At the DFT-HSE06 level, cubic Cs9AsTe3 [Pm-3m, #221] shows a computed Eg (direct) of 1.25 eV and a computed band-gap energy (incl. SOC) of 1.21 eV.

According to DFT-HSE06, ScO(NO3) [I4/m] has a computed Eg (direct) of 4.98 eV.

According to r²SCAN+rVV10, tetragonal HgZn2BeTe4 [P-42m, #111] has a computed Eg (direct) of 1.21 eV.

At the DFT-HSE06 level, rhombohedral In8W7Se15S7 [R3, #146] shows a computed Eg (direct) of 0.98 eV and a computed band-gap energy (incl. SOC) of 0.84 eV.

According to DFT-HSE06, monoclinic KSi2Se4 [C2/m, #12] has a computed Eg (direct) of 2.88 eV and a computed band-gap energy (incl. SOC) of 2.69 eV.

According to DFT-HSE06, Ca3Y2GeS4 [Cm] has a computed Eg (direct) of 0.69 eV and a computed band-gap energy (incl. SOC) of 0.68 eV.

According to HSE06+D3, WZ aluminium arsenide has a computed Eg (direct) of 2.63 eV, a computed band-gap energy (incl. SOC) of 2.27 eV, a ρ of 3.82 g cm⁻³ and a decomposition energy (negative if stable) of 7 meV per atom. In experiments on AlAs (F-43m), the band gap is 2.16 eV and the density is 3.79 g/cm³ (298 K). In experiments on AlAs (zincblende, F-43m), the smallest direct gap is 2.95 eV (300 K).

According to DFT-HSE06, Sr2Si5N8 [Pmn21] has a computed Eg (direct) of 4.51 eV and a computed band-gap energy (incl. SOC) of 4.46 eV. Measurements on Sr2Si5N8 (Pmn21) find an optical gap of 4.4 eV (approximate, reflection spectrum).

According to DFT-r2SCAN, monoclinic SiBAsO6 [C2, #5] has a computed Eg (direct) of 5.22 eV.

According to DFT-r2SCAN, monoclinic KBaBi2Nb3O12 [Cm, #8] has a computed Eg (direct) of 2.33 eV.

According to DFT-r2SCAN, Ta2V4O15 [P4/n] has a computed Eg (direct) of 1.72 eV.

At the DFT-HSE06 level, AgCuAl2O4 [P-6m2] shows a computed Eg (direct) of 3.45 eV, a computed band-gap energy (incl. SOC) of 2.44 eV, a ρ of 5.72 g cm⁻³ and a decomposition energy (negative if stable) of 39 meV per atom.